Measurements on CuFeO2 (R-3m) find a highest zone-centre phonon of 692 cm⁻¹ (delafossite 3R rhombohedral, single crystal, 300 K, polarized micro-Raman). At the PBE+D3 level, rhombohedral copper(I) ferrite (remark: without LO-TO splitting) shows a highest zone-center phonon frequency of 631 cm⁻¹.
When La2Zr2O7 (Fd-3m) is measured, the shear modulus is 94.2 GPa (pyrochlore, ceramic, 298 K, fully dense value, ultrasonic pulse-echo), the Young's modulus is 238.8 GPa (pyrochlore, ceramic, 298 K, fully dense value, ultrasonic pulse-echo) and the Poisson's ratio is 0.268 (pyrochlore, 298 K, ultrasonic pulse-echo). At the hybrid DFT (HSE06) level, pyrochlore lanthanum zirconium oxide shows an isotropic shear modulus of 91.9 GPa, an isotropic Young's modulus of 234 GPa, an isotropic Poisson's ratio of 0.273, an elastic constant C11 of 288 GPa, an elastic constant C12 of 113 GPa and an elastic constant C13 of 113 GPa.
Measurements on SnS2 (P-3m1) find a refractive index of 2.85 (at 589 nm, middle principal value) and a size of the birefringence of 0.69 (CdI2 type, single crystal, at 690 nm). At the PBE+D3 level, 1T-tin(IV) sulfide (remark: of the electrons alone, at long wavelengths) shows a refractive index of 2.85 and a birefringence of 0.360.
Measurements on TbScO3 (Pnma) find a = 5.73, b = 7.916, c = 5.464 Å (orthorhombic perovskite, Pnma setting, powder X-ray diffraction, on the paper's own axes). According to BLYP, TbScO3 [Pnma] has a lattice constant a of 5.801 Å, a lattice constant b of 8.084 Å and a lattice constant c of 5.520 Å.
In experiments on Ti4Ni2O (phase not stated), the Young's modulus is 261.9 GPa (reaction phase in brazed joint, nanoindentation). According to hybrid DFT (HSE06), Ti4Ni2O [Fd-3m] has an isotropic shear modulus of 110 GPa, an isotropic Young's modulus of 272 GPa, an isotropic Poisson's ratio of 0.239, an elastic constant C11 of 312 GPa, an elastic constant C12 of 104 GPa and an elastic constant C13 of 104 GPa.
According to DFT (r2SCAN), sulvanite Cu3S4V has a highest phonon at Γ with LO-TO splitting of 460 cm⁻¹.
At the HSE06+D3 level, beta-triniobium octabromide shows a formation energy of -1.04 eV per atom.
At the revPBE level, α-MoO3 [Pnma] (remark: it relaxed far from the starting structure; the highest of several in any direction) shows a LO phonon at Γ of 1017 cm⁻¹.
At the B3LYP level, gamma-BWO (single point on the r2SCAN geometry) shows a calculated least direct gap of 3.74 eV.
In experiments on Ni2SnTi (Fm-3m), a = 6.09 Å. According to DFT (PBEsol), full-Heusler Ni2SnTi has a lattice constant a of 6.040 Å.
According to r2SCAN+rVV10, Ba2InSbSe5 [#36] has a formation energy of -1.40 eV per atom.
Experiment gives CeAl2 (Fd-3m) a Poisson's ratio of 0.168. At the DFT (LDA) level, CeAl2 [Fd-3m] shows an isotropic shear modulus of 45.3 GPa, an isotropic Young's modulus of 115 GPa, an isotropic Poisson's ratio of 0.266, an elastic constant C11 of 175 GPa, an elastic constant C12 of 34.9 GPa and an elastic constant C13 of 34.9 GPa.
In the lab, CeClMoO4 (Pc) shows a volume of 15.71 Å³/atom (297 K, diffraction). At the vdW-DF3-opt2 level, CeClMoO4 [#7] shows a volume of 15.2 Å³ per atom.
In experiments on CaSe (Fm-3m), the highest zone-centre phonon is 168 cm⁻¹ (single crystal, infrared reflection). At the optB86b-vdW level, rocksalt calcium monoselenide [#225] (remark: without LO-TO splitting) shows a highest zone-center phonon frequency of 183 cm⁻¹.
At the DFT (PBE) level, KO10V4 [#63] (remark: in its own antiferromagnetic order) shows a net magnetic moment of 0.00 μB per atom.
When Pd3Ta (I4/mmm) is measured, a = 3.89 Å (TiAl3 type (DO22)). According to optB86b-vdW, TiAl3-type Pd3Ta has a lattice constant a of 3.899 Å and a lattice constant c of 8.003 Å.
Experiment gives GeSe (Pnma) a volume of 22.91 Å³/atom (diffraction). At the DFT (LDA) level, α-germanium monoselenide [#62] shows a volume of 21.4 Å³ per atom.
As measured, TiO2 (P42/mnm) has a volume of 10.38 Å³/atom (diffraction). At the LAK level, rutile titania shows a volume of 10.6 Å³ per atom.
Measurements on TaV2 (Fd-3m) find a volume of 15.29 Å³/atom (diffraction). At the vdW-DF-cx level, TaV2 Laves phase [#227] shows a volume of 14.6 Å³ per atom.
When VN (Fm-3m) is measured, the volume is 8.77 Å³/atom (diffraction). At the DFT (r2SCAN) level, rocksalt vanadium mononitride [#225] shows a volume of 9.0 Å³ per atom.
In experiments on Cr2N (P-31m), the volume is 9.97 Å³/atom (diffraction). According to HSE06+D3, chromium heminitride [#162] has a volume of 10.6 Å³ per atom.
At the HSE06+D3 level, CA2 [#15] shows a calculated band gap of 5.97 eV.
Experiment gives B4Cr3 (Immm) a volume of 8.20 Å³/atom (diffraction). At the rev-vdW-DF2 level, B4Cr3 [#71] shows a volume of 7.9 Å³ per atom.
At the r2SCAN0 level, CdCl2-type NiI2 [R-3m] shows a volume of 31.9 Å³ per atom.
According to r2SCAN+D4, defect chalcopyrite zinc gallium sulfide has a volume of 20.6 Å³ per atom.
In the lab, NaAl11O17 (P63/mmc) shows a = 5.615, c = 22.584 Å (β-Al2O3 type). According to vdW-DF-cx, sodium beta-alumina (NaAl11O17) has a lattice constant a of 5.625 Å and a lattice constant c of 22.684 Å.
According to r2SCAN+D3, CsCl-type CoHf has a net magnetic moment of 0.48 μB per atom.
When PtTe (R-3m) is measured, the volume is 22.65 Å³/atom (diffraction). According to PBE+D3, PtTe [#166] has a volume of 22.4 Å³ per atom.
When BaMoO4 (I41/a) is measured, the bulk modulus is 56 GPa (scheelite, high-pressure synchrotron powder X-ray diffraction). At the LAK level, scheelite-type barium molybdate(VI) [#88] shows a bulk modulus of 68 GPa.
Experiment gives Ba2InSe5Y (Cmc21) a = 4.252, b = 18.74, c = 13.271 Å (153 K, diffraction, on the paper's own axes). According to HSE06+D3, Ba2InSe5Y [#36] has a lattice constant a of 4.216 Å, a lattice constant b of 18.430 Å and a lattice constant c of 13.142 Å.
When CuNb3O8 (P21/c) is measured, the band gap is 1.3 eV (300 K). According to vdW-DF2, CuNb3O8 [#14] has a calculated band gap of 0.80 eV.
As measured, FeOCl (Pmmn) has a volume of 16.47 Å³/atom (diffraction). According to hybrid DFT (HSE06), ferric oxychloride [#59] has a volume of 18.4 Å³ per atom.